{"formula": "Co2TiZr2Si3", "sg": "Cmc21, no. 36", "case": "+2% biaxial strain in the (001) plane", "xc": "r2SCAN", "a [Å]": 3.830, "b lattice parameter [Å]": 10.13, "c [Å]": 12.54, "mass density [g/cm^3]": 5.905, "average nearest-neighbor distance [Å]": 2.435, "shortest Si–neighbor distance in the first coordination shell [Å]": 2.255}
{"formula": "Sn2GeTeSe3", "sg": "P1", "xc": "r2SCAN", "a [Å]": 3.987, "b lattice parameter [Å]": 7.086, "c [Å]": 7.768, "mass density [g/cm^3]": 5.863, "average nearest-neighbor distance [Å]": 2.797}
{"formula": "VSe2", "sg": "R3m", "case": "at 0.5 GPa", "xc": "r²SCAN+D3(BJ)", "a [Å]": 3.324, "c [Å]": 18.84, "mass density [g/cm^3]": 5.771, "average nearest-neighbor distance [Å]": 2.486}
{"formula": "Pd2LaCaAs2", "sg": "P-3m1, no. 164", "xc": "r2SCAN", "a [Å]": 4.313, "c [Å]": 8.166, "mass density [g/cm^3]": 6.838, "average nearest-neighbor distance [Å]": 2.725, "shortest Ca–neighbor distance in the first coordination shell [Å]": 3.174, "first-shell Ca bond distance (max.) [Å]": 3.229}
{"formula": "tetragonal CdCu2GeSe4", "case": "-1.2% uniaxial strain along [110]", "measured": "unstrained CdCu2GeSe4 (I-42m): a = 5.747, c = 11.051 Å (powder X-ray diffraction); unstrained CdCu2GeSe4 (stannite, I-42m): density = 5.707 g/cm³ (300 K, X-ray)", "xc": "r2SCAN", "a [Å]": 5.742, "c [Å]": 11.18, "mass density [g/cm^3]": 5.662, "average nearest-neighbor distance [Å]": 2.436, "shortest Cu–neighbor distance in the first coordination shell [Å]": 2.406, "first-shell Cu bond distance (max.) [Å]": 2.409}
{"formula": "Zr2Al4C5", "sg": "R-3m, no. 166", "case": "+1.5% biaxial strain in the (10-10) plane", "xc": "r2SCAN", "a [Å]": 3.335, "c [Å]": 41.62, "mass density [g/cm^3]": 4.308, "average nearest-neighbor distance [Å]": 2.099, "shortest Zr–neighbor distance in the first coordination shell [Å]": 2.359, "first-shell Zr bond distance (max.) [Å]": 2.410}
{"formula": "Zr4MoHfN6", "sg": "Pm, no. 6", "case": "+1.2% uniaxial strain along [001]", "xc": "r2SCAN", "a [Å]": 5.532, "b lattice parameter [Å]": 3.205, "c [Å]": 7.926, "mass density [g/cm^3]": 8.548, "average nearest-neighbor distance [Å]": 2.237, "shortest Zr–neighbor distance in the first coordination shell [Å]": 2.239}
{"formula": "Co8Nb3Ti", "sg": "P3m1, no. 156", "xc": "PBEsol", "a [Å]": 4.691, "c [Å]": 7.610, "mass density [g/cm^3]": 9.138, "average nearest-neighbor distance [Å]": 2.455}
{"formula": "ZnSr3", "sg": "P4/mmm, no. 123", "case": "+1% biaxial strain in the (001) plane", "xc": "r2SCAN", "a [Å]": 4.042, "c [Å]": 10.35, "mass density [g/cm^3]": 3.223, "average nearest-neighbor distance [Å]": 3.560, "shortest Zn–neighbor distance in the first coordination shell [Å]": 3.400, "first-shell Zn bond distance (max.) [Å]": 3.400}
{"formula": "HgSn4PbSe6", "sg": "P2/m, no. 10", "case": "+2% biaxial strain in the (010) plane", "xc": "r2SCAN", "a [Å]": 7.505, "b lattice parameter [Å]": 4.170, "c [Å]": 10.59, "mass density [g/cm^3]": 6.798, "average nearest-neighbor distance [Å]": 2.946, "shortest Pb–neighbor distance in the first coordination shell [Å]": 3.043}
{"formula": "Mo2ZrO8", "sg": "P-3m1, no. 164", "case": "+1% uniaxial strain along [1-100]", "measured": "unstrained Mo2ZrO8 (phase not stated): density = 3.9 g/cm³", "xc": "HSE06+D3", "a [Å]": 5.905, "c [Å]": 6.032, "mass density [g/cm^3]": 3.774, "average nearest-neighbor distance [Å]": 1.772, "shortest Zr–neighbor distance in the first coordination shell [Å]": 2.075, "first-shell Zr bond distance (max.) [Å]": 2.079}
{"formula": "beta-CuRbC2", "measured": "a = 4.465 Å (X-ray powder diffraction)", "xc": "HSE06", "a [Å]": 4.568, "c [Å]": 4.957, "mass density [g/cm^3]": 2.777, "average nearest-neighbor distance [Å]": 1.908}
{"formula": "FeO", "sg": "P63/mmc, no. 194", "case": "spins parallel", "measured": "FeO (cubic, Fm-3m): density = 5700 kg/m³, or 5.7 g/cm³ (298 K)", "xc": "PBEsol", "a [Å]": 3.483, "c [Å]": 4.228, "mass density [g/cm^3]": 5.373, "average nearest-neighbor distance [Å]": 2.011}
{"formula": "CrRu2", "sg": "C2/m", "case": "+2.4% biaxial strain in the (001) plane", "xc": "r2SCAN", "a [Å]": 9.832, "b lattice parameter [Å]": 2.733, "c [Å]": 6.144, "mass density [g/cm^3]": 10.60, "average nearest-neighbor distance [Å]": 2.555, "shortest Ru–neighbor distance in the first coordination shell [Å]": 2.555}
{"formula": "VFeNi2", "sg": "P4/mmm", "case": "+1% biaxial strain in the (001) plane", "xc": "PBEsol", "remark": "doubtful", "a [Å]": 3.487, "c [Å]": 3.617, "mass density [g/cm^3]": 8.463, "average nearest-neighbor distance [Å]": 2.466, "shortest V–neighbor distance in the first coordination shell [Å]": 2.466, "first-shell V bond distance (max.) [Å]": 2.512}
{"formula": "CdRbSbCl6", "sg": "P312, no. 149", "case": "+1.2% biaxial strain in the (0001) plane", "xc": "HSE06", "a [Å]": 7.018, "c [Å]": 7.133, "mass density [g/cm^3]": 2.906, "average nearest-neighbor distance [Å]": 2.739, "shortest Cl–neighbor distance in the first coordination shell [Å]": 2.662, "first-shell Cl bond distance (max.) [Å]": 2.667}
{"formula": "SnTl2F2Cl4", "sg": "C2/m, no. 12", "case": "-2% biaxial strain in the (001) plane", "xc": "r²SCAN+rVV10", "a [Å]": 8.833, "b lattice parameter [Å]": 9.653, "c [Å]": 6.664, "mass density [g/cm^3]": 5.502, "average nearest-neighbor distance [Å]": 2.397, "shortest Tl–neighbor distance in the first coordination shell [Å]": 2.928}
{"formula": "MnPdSb4", "sg": "P2/m", "case": "spins parallel", "xc": "PBEsol", "a [Å]": 5.807, "b lattice parameter [Å]": 3.339, "c [Å]": 6.628, "mass density [g/cm^3]": 8.377, "average nearest-neighbor distance [Å]": 2.581}
{"formula": "WNbCN", "sg": "Pm, no. 6", "case": "-0.5% biaxial strain in the (001) plane", "xc": "r2SCAN", "a [Å]": 5.403, "b lattice parameter [Å]": 3.156, "c [Å]": 6.001, "mass density [g/cm^3]": 9.826, "average nearest-neighbor distance [Å]": 1.983, "shortest W–neighbor distance in the first coordination shell [Å]": 1.943}
{"formula": "ZnPb2O2Cl2", "sg": "C2/m, no. 12", "case": "+1.5% biaxial strain in the (001) plane", "xc": "r²SCAN+rVV10", "a [Å]": 11.67, "b lattice parameter [Å]": 3.847, "c [Å]": 7.418, "mass density [g/cm^3]": 6.891, "average nearest-neighbor distance [Å]": 2.253, "shortest Cl–neighbor distance in the first coordination shell [Å]": 2.681}
{"formula": "orthorhombic SiS2", "case": "+2% uniaxial strain along [001]", "measured": "SiS2 (Ibam): a = 5.564 Å (structure determination, on the paper's own axes); unstrained SiS2 (orthorhombic, Ibam): density = 2.02 g/cm³", "xc": "HSE06+D3", "a [Å]": 5.579, "b lattice parameter [Å]": 10.12, "c [Å]": 5.645, "mass density [g/cm^3]": 1.923, "average nearest-neighbor distance [Å]": 2.134, "shortest S–neighbor distance in the first coordination shell [Å]": 2.134}
{"formula": "ZnV4C2As", "sg": "P-6m2, no. 187", "case": "-0.75% uniaxial strain along [11-20]", "xc": "r2SCAN", "a [Å]": 3.008, "c [Å]": 12.09, "mass density [g/cm^3]": 6.479, "average nearest-neighbor distance [Å]": 2.171, "shortest Zn–neighbor distance in the first coordination shell [Å]": 2.735, "first-shell Zn bond distance (max.) [Å]": 3.008}
{"formula": "BiTi2Sb3", "sg": "Fmm2, no. 42", "case": "-0.5% biaxial strain in the (001) plane", "xc": "r2SCAN", "a [Å]": 5.808, "b lattice parameter [Å]": 9.595, "c [Å]": 9.556, "mass density [g/cm^3]": 8.358, "average nearest-neighbor distance [Å]": 2.921, "shortest Bi–neighbor distance in the first coordination shell [Å]": 2.944}
{"formula": "PtMo2W", "sg": "Amm2, no. 38", "xc": "r2SCAN", "a [Å]": 3.950, "b lattice parameter [Å]": 7.904, "c [Å]": 7.941, "mass density [g/cm^3]": 15.29, "average nearest-neighbor distance [Å]": 2.786}
{"formula": "AgLaCa2Se4", "sg": "Cmmm, no. 65", "xc": "HSE06", "a [Å]": 8.281, "b lattice parameter [Å]": 12.00, "c [Å]": 4.284, "mass density [g/cm^3]": 5.015, "average nearest-neighbor distance [Å]": 2.974}
{"formula": "Hf3TiO8", "sg": "R-3m", "case": "at 12 GPa", "xc": "HSE06", "a [Å]": 3.479, "c [Å]": 33.71, "mass density [g/cm^3]": 10.03, "average nearest-neighbor distance [Å]": 2.092, "shortest O–neighbor distance in the first coordination shell [Å]": 1.997, "first-shell O bond distance (max.) [Å]": 2.445}
{"formula": "calcium ferrite-type Al2CaO4", "sg": "Pnma, no. 62", "case": "at 12 GPa", "measured": "Al2CaO4 (Pnma): a = 8.92, b = 2.871, c = 10.316 Å (powder, X-ray diffraction, on the paper's own axes); Al2CaO4 (orthorhombic) at ambient pressure: density = 2.98 g/cm³ (single crystal)", "xc": "r2SCAN", "a [Å]": 8.744, "b lattice parameter [Å]": 2.821, "c [Å]": 10.15, "mass density [g/cm^3]": 4.192, "average nearest-neighbor distance [Å]": 1.943, "shortest O–neighbor distance in the first coordination shell [Å]": 1.863}
{"formula": "chalcopyrite GaCuSe2", "case": "-1.6% biaxial strain in the (110) plane", "measured": "unstrained GaCuSe2 (I-42d): a = 5.614 Å; unstrained GaCuSe2 (chalcopyrite, I-42d): density = 5.56 g/cm³", "xc": "HSE06", "a [Å]": 5.639, "c [Å]": 10.93, "mass density [g/cm^3]": 5.566, "average nearest-neighbor distance [Å]": 2.409, "shortest Ga–neighbor distance in the first coordination shell [Å]": 2.408, "first-shell Ga bond distance (max.) [Å]": 2.420}
{"formula": "Ge7Se6Te", "sg": "C2/m, no. 12", "xc": "r2SCAN", "a [Å]": 17.52, "b lattice parameter [Å]": 4.011, "c [Å]": 9.809, "mass density [g/cm^3]": 5.766, "average nearest-neighbor distance [Å]": 2.765, "conventional unit-cell parameter β [degrees]": 112.0}
{"formula": "Ba2CoPtN", "sg": "P4/mmm", "xc": "PBEsol", "a [Å]": 5.598, "c [Å]": 3.482, "mass density [g/cm^3]": 8.257, "average nearest-neighbor distance [Å]": 2.475, "shortest Co–neighbor distance in the first coordination shell [Å]": 1.741, "first-shell Co bond distance (max.) [Å]": 1.741}
{"formula": "UZnBa2O6", "sg": "Fm-3m, no. 225", "measured": "a = 8.397 Å (experimental value quoted from Galasso)", "xc": "PBEsol", "a [Å]": 8.347, "mass density [g/cm^3]": 7.700, "average nearest-neighbor distance [Å]": 2.250}
{"formula": "Ta2BaKO6", "sg": "Fm-3m, no. 225", "xc": "r2SCAN", "a [Å]": 8.094, "mass density [g/cm^3]": 7.946, "average nearest-neighbor distance [Å]": 2.191}